First-principles data

Within r²SCAN, Sc8 Se3 Te1 (Amm2) is found to have a calculated density of 4.945 g/cm³, an average nearest-neighbor distance ⟨d_NN⟩ of 2.803 angstrom, a lattice parameter a of 5.584 angstrom, a unit-cell edge length b of 5.584 angstrom, a c of 15.60 angstrom and a mean separation ⟨d⟩ between tellurium and its 9 closest neighbors of 2.920 angstrom.
Within HSE06, O4 Sb1 V1 (Pbcn) is found to have a calculated density of 4.805 g/cm³, an average nearest-neighbor distance ⟨d_NN⟩ of 1.777 angstrom, a lattice parameter a of 4.991 angstrom, a c of 5.313 angstrom and a mean separation ⟨d⟩ between antimony and its 8 closest neighbors of 2.510 angstrom. In experiments on O4 Sb1 V1 (P42/mnm), the density is 5980 kg/m³, or 5.98 g/cm³.
Within r²SCAN, Al1 Co3 Ga1 In2 (C2/m) is found to have a calculated density of 8.022 g/cm³, an average nearest-neighbor distance ⟨d_NN⟩ of 2.529 angstrom, a lattice parameter a of 5.953 angstrom, a unit-cell edge length b of 8.181 angstrom, a c of 5.206 angstrom and a cell angle beta (conventional cell) of 124.7 °.
Within r²SCAN, Al6 Co1 Ni6 Pt2 Ru1 (Imm2) is found to have a calculated density of 9.035 g/cm³, an average nearest-neighbor distance ⟨d_NN⟩ of 2.458 angstrom, a lattice parameter a of 5.694 angstrom, a unit-cell edge length b of 8.189 angstrom, a c of 8.390 angstrom and a mean separation ⟨d⟩ between cobalt and its 14 closest neighbors of 2.707 angstrom.
VFeCo4B8 (C2/m) was studied in r²SCAN, where its calculated density equals 6.637 g/cm³, its average nearest-neighbor distance ⟨d_NN⟩ equals 1.903 angstrom, its lattice parameter a equals 4.186 angstrom, its unit-cell edge length b equals 12.26 angstrom, its c equals 4.184 angstrom and its cell angle beta (conventional cell) equals 90.21 °.
Ca1 La4 Mg1 Zn6 (I4/mmm) was studied in r²SCAN, where its calculated density equals 5.674 g/cm³, its average nearest-neighbor distance ⟨d_NN⟩ equals 3.092 angstrom, its lattice parameter a equals 5.140 angstrom, its c equals 22.43 angstrom, its mean separation ⟨d⟩ between calcium and its 8 closest neighbors equals 3.048 angstrom and its mean separation ⟨d⟩ between magnesium and its 8 closest neighbors equals 3.048 angstrom.
orthorhombic LaYO3 (Pnma) was studied in GGA-PBEsol, where its calculated density equals 6.133 g/cm³, its average nearest-neighbor distance ⟨d_NN⟩ equals 2.261 angstrom, its lattice parameter a equals 6.041 angstrom, its unit-cell edge length b equals 8.467 angstrom, its c equals 5.840 angstrom and its mean separation ⟨d⟩ between yttrium and its 6 closest neighbors equals 2.250 angstrom. As measured, LaYO3 (Pnma) has a = 5.89, b = 6.086, c = 8.511 Å (orthorhombic perovskite, Pbnm setting, on the paper's own axes).
Within r²SCAN, Ge4 Hf1 Pd6 (P-6m2) is found to have a calculated density of 10.53 g/cm³, an average nearest-neighbor distance ⟨d_NN⟩ of 2.535 angstrom, a lattice parameter a of 7.546 angstrom, a c of 3.544 angstrom and a mean separation ⟨d⟩ between palladium and its 11 closest neighbors of 2.809 angstrom.
Ge3 In1 (I4/mmm) was studied in r²SCAN, where its calculated density equals 6.686 g/cm³, its average nearest-neighbor distance ⟨d_NN⟩ equals 2.951 angstrom, its lattice parameter a equals 5.291 angstrom, its c equals 5.903 angstrom, its mean separation ⟨d⟩ between indium and its 14 closest neighbors equals 3.222 angstrom and its mean separation ⟨d⟩ between germanium and its 14 closest neighbors equals 3.222 angstrom.
Within r²SCAN, Hg3 La2 Pd4 Zn1 (C222) is found to have a calculated density of 10.50 g/cm³, an average nearest-neighbor distance ⟨d_NN⟩ of 2.762 angstrom, a lattice parameter a of 5.917 angstrom, a unit-cell edge length b of 12.36 angstrom, a c of 5.927 angstrom and a mean separation ⟨d⟩ between zinc and its 8 closest neighbors of 2.781 angstrom.
Within r²SCAN, Lu3Sc3Ru4Al2 (I4/mmm) is found to have a calculated density of 8.377 g/cm³, an average nearest-neighbor distance ⟨d_NN⟩ of 2.829 angstrom, a lattice parameter a of 4.707 angstrom, a c of 20.01 angstrom, a mean separation ⟨d⟩ between scandium and its 13 closest neighbors of 3.038 angstrom and a mean separation ⟨d⟩ between lutetium and its 13 closest neighbors of 3.037 angstrom.
Within r²SCAN, Co12 Ga1 Ge2 Nb8 Si1 (P3m1) is found to have a calculated density of 9.123 g/cm³, an average nearest-neighbor distance ⟨d_NN⟩ of 2.474 angstrom, a lattice parameter a of 4.848 angstrom, a c of 15.15 angstrom, a mean separation ⟨d⟩ between silicon and its 6 closest neighbors of 2.331 angstrom and a mean separation ⟨d⟩ between gallium and its 6 closest neighbors of 2.402 angstrom.